Computed values

- β-AgGaO₂: r²SCAN r2SCAN phonon thermal conductivity in the a direction at 300 K from Boltzmann transport theory 0.74 W/mK, b-axis lattice thermal conductivity at 300 K from the Boltzmann transport equation with r2SCAN 0.99 W/mK, lattice thermal conductivity along [001] at 300 K obtained by solving the BTE with r2SCAN force constants 0.85 W/mK, phonon mean free path at which the normalized cumulative κL reaches 0.5 (BTE with r2SCAN, T = 300 K) 2.0 nm, average lattice thermal conductivity κL at 300 K without isotope scattering (Boltzmann transport equation, r2SCAN) 0.86 W/mK, four-phonon scattering fraction for heat-carrying modes at 300 K from the Boltzmann transport equation with r2SCAN 32.5 %
- CdAlSbTe (R3m): r²SCAN r2SCAN phonon thermal conductivity in the a direction at 300 K from Boltzmann transport theory 9.83 W/mK, b-axis lattice thermal conductivity at 300 K from the Boltzmann transport equation with r2SCAN 9.83 W/mK, lattice thermal conductivity along [001] at 300 K obtained by solving the BTE with r2SCAN force constants 7.02 W/mK, phonon mean free path at which the normalized cumulative κL reaches 0.5 (BTE with r2SCAN, T = 300 K) 62.0 nm, average lattice thermal conductivity κL at 300 K without isotope scattering (Boltzmann transport equation, r2SCAN) 9.08 W/mK, four-phonon scattering fraction for heat-carrying modes at 300 K from the Boltzmann transport equation with r2SCAN 19.7 %
- Mg₃WO₆ (R3̄): r²SCAN r2SCAN phonon thermal conductivity in the a direction at 300 K from Boltzmann transport theory 3.79 W/mK, b-axis lattice thermal conductivity at 300 K from the Boltzmann transport equation with r2SCAN 3.79 W/mK, lattice thermal conductivity along [001] at 300 K obtained by solving the BTE with r2SCAN force constants 3.38 W/mK, phonon mean free path at which the normalized cumulative κL reaches 0.5 (BTE with r2SCAN, T = 300 K) 27.5 nm, average lattice thermal conductivity κL at 300 K without isotope scattering (Boltzmann transport equation, r2SCAN) 3.67 W/mK, four-phonon scattering fraction for heat-carrying modes at 300 K from the Boltzmann transport equation with r2SCAN 7.6 %
- SrGa4O7 (C2/c): r²SCAN r2SCAN phonon thermal conductivity in the a direction at 300 K from Boltzmann transport theory 4.41 W/mK, b-axis lattice thermal conductivity at 300 K from the Boltzmann transport equation with r2SCAN 3.85 W/mK, lattice thermal conductivity along [001] at 300 K obtained by solving the BTE with r2SCAN force constants 6.34 W/mK, phonon mean free path at which the normalized cumulative κL reaches 0.5 (BTE with r2SCAN, T = 300 K) 36.5 nm, average lattice thermal conductivity κL at 300 K without isotope scattering (Boltzmann transport equation, r2SCAN) 4.90 W/mK, four-phonon scattering fraction for heat-carrying modes at 300 K from the Boltzmann transport equation with r2SCAN 11.7 %
- Cu6TaNbSe8 (F-43m): r²SCAN r2SCAN phonon thermal conductivity in the a direction at 300 K from Boltzmann transport theory 5.76 W/mK, b-axis lattice thermal conductivity at 300 K from the Boltzmann transport equation with r2SCAN 5.76 W/mK, lattice thermal conductivity along [001] at 300 K obtained by solving the BTE with r2SCAN force constants 5.76 W/mK, phonon mean free path at which the normalized cumulative κL reaches 0.5 (BTE with r2SCAN, T = 300 K) 149.1 nm, average lattice thermal conductivity κL at 300 K without isotope scattering (Boltzmann transport equation, r2SCAN) 5.81 W/mK, four-phonon scattering fraction for heat-carrying modes at 300 K from the Boltzmann transport equation with r2SCAN 9.4 %
- wolframite InNbO₄: r²SCAN r2SCAN phonon thermal conductivity in the a direction at 300 K from Boltzmann transport theory 10.17 W/mK, b-axis lattice thermal conductivity at 300 K from the Boltzmann transport equation with r2SCAN 6.84 W/mK, lattice thermal conductivity along [001] at 300 K obtained by solving the BTE with r2SCAN force constants 12.23 W/mK, phonon mean free path at which the normalized cumulative κL reaches 0.5 (BTE with r2SCAN, T = 300 K) 37.5 nm, average lattice thermal conductivity κL at 300 K without isotope scattering (Boltzmann transport equation, r2SCAN) 9.76 W/mK, four-phonon scattering fraction for heat-carrying modes at 300 K from the Boltzmann transport equation with r2SCAN 4.3 %
- AgInTe₂ (I4̄2d): r2SCAN+rVV10 r2SCAN phonon thermal conductivity in the a direction at 300 K from Boltzmann transport theory 1.57 W/mK, b-axis lattice thermal conductivity at 300 K from the Boltzmann transport equation with r2SCAN 1.57 W/mK, lattice thermal conductivity along [001] at 300 K obtained by solving the BTE with r2SCAN force constants 1.69 W/mK, phonon mean free path at which the normalized cumulative κL reaches 0.5 (BTE with r2SCAN, T = 300 K) 89.2 nm, average lattice thermal conductivity κL at 300 K without isotope scattering (Boltzmann transport equation, r2SCAN) 1.61 W/mK, four-phonon scattering fraction for heat-carrying modes at 300 K from the Boltzmann transport equation with r2SCAN 34.6 % [measured: thermal conductivity = 2.05 W/(m K) (polycrystal, 295 K, laser flash), thermal conductivity = 0.8 W/(m K) (chalcopyrite, polycrystal, total thermal conductivity)]
- BaSrCoN₂ (C2/m): r²SCAN (remark: without scattering by spins) r2SCAN phonon thermal conductivity in the a direction at 300 K from Boltzmann transport theory 2.94 W/mK, b-axis lattice thermal conductivity at 300 K from the Boltzmann transport equation with r2SCAN 4.00 W/mK, lattice thermal conductivity along [001] at 300 K obtained by solving the BTE with r2SCAN force constants 3.26 W/mK, average lattice thermal conductivity κL at 300 K without isotope scattering (Boltzmann transport equation, r2SCAN) 3.81 W/mK, highest principal lattice thermal conductivity (LTC) at 300 K from an r2SCAN phonon BTE calculation 4.67 W/mK
- Cu2SiTe3 (Cc): r²SCAN r2SCAN phonon thermal conductivity in the a direction at 300 K from Boltzmann transport theory 6.45 W/mK, b-axis lattice thermal conductivity at 300 K from the Boltzmann transport equation with r2SCAN 6.12 W/mK, lattice thermal conductivity along [001] at 300 K obtained by solving the BTE with r2SCAN force constants 6.30 W/mK, phonon mean free path at which the normalized cumulative κL reaches 0.5 (BTE with r2SCAN, T = 300 K) 123.4 nm, average lattice thermal conductivity κL at 300 K without isotope scattering (Boltzmann transport equation, r2SCAN) 6.35 W/mK, Γ_4ph/Γ_total of heat-carrying phonons (r2SCAN, 300 K) 11.87 %
- CrTiVS₄ (Cm): r²SCAN (remark: without scattering by spins) r2SCAN phonon thermal conductivity in the a direction at 300 K from Boltzmann transport theory 7.53 W/mK, b-axis lattice thermal conductivity at 300 K from the Boltzmann transport equation with r2SCAN 10.30 W/mK, lattice thermal conductivity along [001] at 300 K obtained by solving the BTE with r2SCAN force constants 8.59 W/mK, average lattice thermal conductivity κL at 300 K without isotope scattering (Boltzmann transport equation, r2SCAN) 9.02 W/mK, highest principal lattice thermal conductivity (LTC) at 300 K from an r2SCAN phonon BTE calculation 10.30 W/mK
- GaGeO3 (P-31m): r²SCAN r2SCAN phonon thermal conductivity in the a direction at 300 K from Boltzmann transport theory 29.96 W/mK, b-axis lattice thermal conductivity at 300 K from the Boltzmann transport equation with r2SCAN 29.96 W/mK, lattice thermal conductivity along [001] at 300 K obtained by solving the BTE with r2SCAN force constants 20.09 W/mK, phonon mean free path at which the normalized cumulative κL reaches 0.5 (BTE with r2SCAN, T = 300 K) 186.4 nm, average lattice thermal conductivity κL at 300 K without isotope scattering (Boltzmann transport equation, r2SCAN) 27.20 W/mK, four-phonon scattering fraction for heat-carrying modes at 300 K from the Boltzmann transport equation with r2SCAN 3.3 %
- half-Heusler HfNiSn (F4̄3m): r²SCAN r2SCAN phonon thermal conductivity in the a direction at 300 K from Boltzmann transport theory 19.07 W/mK, b-axis lattice thermal conductivity at 300 K from the Boltzmann transport equation with r2SCAN 19.07 W/mK, lattice thermal conductivity along [001] at 300 K obtained by solving the BTE with r2SCAN force constants 19.07 W/mK, phonon mean free path at which the normalized cumulative κL reaches 0.5 (BTE with r2SCAN, T = 300 K) 74.9 nm, average lattice thermal conductivity κL at 300 K without isotope scattering (Boltzmann transport equation, r2SCAN) 19.98 W/mK, four-phonon scattering fraction for heat-carrying modes at 300 K from the Boltzmann transport equation with r2SCAN 3.4 % [measured: thermal conductivity = 12 W/(m K) (300 K), thermal conductivity = 7 W/(m K) (MgAgAs type, 298 K, approximate value)]